[PBEsol] CaBe2Sb2 [P-3m1, no. 164]: average volume per atom = 21.6 Å^3/atom
[PBE] c-BN: average volume per atom = 6.0 Å^3/atom; vs lab value: volume = 5.91 Å³/atom (diffraction)
[PET-OMat-S (machine-learned potential)] Co3Ni2Si10 [I4/mmm, no. 139]: softest optical mode frequency at q = 0 (negative if unstable) = 85.13 cm^-1
[AM05] Ta [Fm-3m]: average DOS within approximately ±0.2 eV of the Fermi level = 1.198 states/eV per atom, mean Fermi velocity ⟨vF⟩ = 5.715 10⁵ m/s
[PBEsol] Fe3Li [Pm-3m, no. 221]: D_calc = 6.838 g cm⁻³, mean nearest-neighbor separation = 2.465 Å, a-axis length = 3.486 Å, mean bond length between the Li site and its 12 nearest neighbours = 2.465 Å
[rev-vdW-DF2+U] ZnCdO2 [P4/mmm, no. 123], ε_biax = +3.6% in the (100) plane, all other strains zero: average DOS within approximately ±0.2 eV of the Fermi level = 0.129 states/eV per atom, strain energy = 28.49 meV atom⁻¹, average in-plane stress (σxx + σyy)/2 (tensile > 0) = 10.41 GPa
[PBE] ZrMoN2 [P-6m2]: a-axis length = 3.004 Å, D_calc = 8.090 g cm⁻³, mean nearest-neighbor separation = 2.199 Å, shortest bond length from N to its first coordination sphere = 2.159 Å, d_max from N to its first coordination shell = 2.570 Å
[GLLB-SC] GaAlO3 [R3c], -0.8% biaxial strain in the (0001) plane: me* = 0.38 m₀
[LDA+SOC] LaCu2 [P6/mmm, no. 191], under 1.5 GPa: computed bandgap energy = 0.00 eV
[PBEsol] TaCrCN [Pmm2, no. 25]: average volume per atom = 9.5 Å^3/atom
[PBE] W2MoO9 [P-3m1, no. 164] (remark: doubtful: the gap is so narrow that the bands may be inverted): orientationally averaged effective hole mass (harmonic average) = 1.685 m₀
[SevenNet-0+D3(BJ) (machine-learned potential)] HfSiO4 [F222, no. 22]: E_f = -3.06 eV atom⁻¹; vs lab value: HfSiO4 (hafnon (zircon structure), I41/amd): formation enthalpy = -2050.6 kJ/mol (298 K, drop solution calorimetry)
[vdW-DF-C09] hexagonal α-Al2S3, ε_biax = +2% in the (0001) plane, all other strains zero: computed bandgap energy = 3.05 eV; vs lab value: unstrained Al2S3 (α, P61): band gap = 4.1 eV (300 K)
[PBEsol] KYCd2Cl8 [Cm, no. 8]: computed min. direct gap = 3.126 eV
[PBE] Ga2Al2GeO8 [Cm], +1.6% biaxial strain in the (001) plane, other dimensions held: strain energy = 6.229 meV atom⁻¹, average in-plane stress (σxx + σyy)/2 (tensile > 0) = 6.038 GPa
[PET-OMat-S (machine-learned potential)] Hf2Nb2CN3 [Pm, no. 6] (remark: without LO-TO splitting): top zone-centre optical mode = 682 cm^-1